Computed values

[r2SCAN meta-GGA] orthorhombic calcium bromide: unit-cell parameter a = 6.576 angstrom, lattice constant b = 6.942 angstrom, unit-cell parameter c = 4.330 angstrom; vs measured: a = 6.584, b = 6.871, c = 4.342 Å (diffraction, on the paper's own axes)
[optB88-vdW] cubic barium stannate [Pm-3m]: enthalpy of formation = -2.46 eV per atom